Calculated properties

r2SCAN run on Ni7Cd [Fm-3m] (remark: doubtful) finished: average volume per atom = 11.6 Å^3/atom
OFR2 run on Pd3Ag2Bi [Cmmm] finished: average volume per atom = 17.0 Å^3/atom
PET-MAD-S 1.6 (machine-learned potential) run on CaPdO3 [P63/mmc] finished: average volume per atom = 12.5 Å^3/atom
PBEsol run on Zr6FeCd5 [Immm] finished: average volume per atom = 20.0 Å^3/atom
r2SCAN+rVV10 run on ZrMo2Se4Te2 [Cm], ε_biax = +1.5% in the (010) plane finished: average volume per atom = 24.3 Å^3/atom
PBEsol run on ordered Mg0.5Hg0.25Zn0.25Se0.25Te0.75 [Pmm2] finished: average volume per atom = 30.6 Å^3/atom
LDA run on Li2GeTe3 [Imm2] finished: average volume per atom = 28.7 Å^3/atom
rev-vdW-DF2 run on Pd3InSn2 [P4mm] finished: average volume per atom = 19.0 Å^3/atom
PBEsol run on CuAlF6 [P-3], ε_biax = -2.4% in the (0001) plane (remark: doubtful) finished: average volume per atom = 10.8 Å^3/atom
SevenNet-l3i5 (machine-learned potential) run on TiCo6Ge5 [Cmmm] (remark: doubtful: it relaxed to a cell whose proportions differ from the given one's by over 8%) finished: average volume per atom = 12.4 Å^3/atom
MACE-MPA-0 (machine-learned potential) run on Cd6SnO8 [Fm-3m], 2 GPa finished: average volume per atom = 14.1 Å^3/atom
r2SCAN run on chalcopyrite AgAlS2 [I-42d] finished: average volume per atom = 21.2 Å^3/atom [experiment: volume = 20.80 Å³/atom (diffraction)]
MACE-MPA-0 (machine-learned potential) run on Co7RhNi2 [P3m1] finished: average volume per atom = 11.4 Å^3/atom
PBEsol run on Fe2Ru5Si [Pbam] (remark: not the ground state) finished: average volume per atom = 12.6 Å^3/atom
r2SCAN+D3(BJ) run on C8H20AuF6N4P [C2/m] finished: average volume per atom = 9.0 Å^3/atom [experiment: volume = 9.40 Å³/atom (90 K, diffraction)]
r2SCAN run on americium(III) chloride [P6_3/m] finished: average volume per atom = 25.2 Å^3/atom [experiment: volume = 24.86 Å³/atom (diffraction)]
r2SCAN run on lithium aluminum disulfide [I-42d] finished: average volume per atom = 19.9 Å^3/atom
PBEsol run on Sc2TiInO6 [R3], 6 GPa finished: average volume per atom = 11.3 Å^3/atom
r2SCAN run on Ba2CoPO6 [Fm-3m], magnetic moments reversed on every other (001) plane finished: average volume per atom = 12.3 Å^3/atom
SevenNet-0 (machine-learned potential) run on Sc2PtAl4Pb2 [I4/mmm] finished: average volume per atom = 20.5 Å^3/atom
PBEsol run on Sn4SSe3 [Cmmm] finished: average volume per atom = 25.5 Å^3/atom
MACE-MPA-0 (machine-learned potential) run on TiMoPdSi3 [Amm2] finished: average volume per atom = 14.9 Å^3/atom
PBEsol run on ordered Hg0.5Zn0.5SnSb2 [C2] finished: average volume per atom = 32.7 Å^3/atom
r2SCAN+D3(BJ) run on C20H20F6O4PS12 [P-1] finished: average volume per atom = 11.7 Å^3/atom [experiment: volume = 12.20 Å³/atom (293 K, diffraction)]
PBEsol run on ordered ScZr0.5Ti0.5Co2 [P4/mmm] finished: average volume per atom = 14.4 Å^3/atom
rSCAN run on SnTiBr6 [Fm-3m] finished: average volume per atom = 40.0 Å^3/atom
AM05 run on Pt2Si3 [P63/mmc], at 12 GPa finished: average volume per atom = 14.8 Å^3/atom
r2SCAN run on Zr4Ti2BSb2 [Amm2], ε_biax = +2% in the (100) plane finished: average volume per atom = 19.7 Å^3/atom
EAM (force field) run on Ag4Cu5Al3 [P3m1] finished: average volume per atom = 15.1 Å^3/atom
GFN1-xTB (tight binding) run on Pb5MgSe3Te3 [P3m1], ε_biax = -4.5% in the (11-20) plane finished: average volume per atom = 25.9 Å^3/atom
HSE06 run on Ti2TaSn [P4_2/mmc], ε_biax = -1% in the (001) plane finished: average volume per atom = 17.8 Å^3/atom
LDA run on Ta2V3W [R-3m], +2% biaxial strain in the (11-20) plane finished: average volume per atom = 15.1 Å^3/atom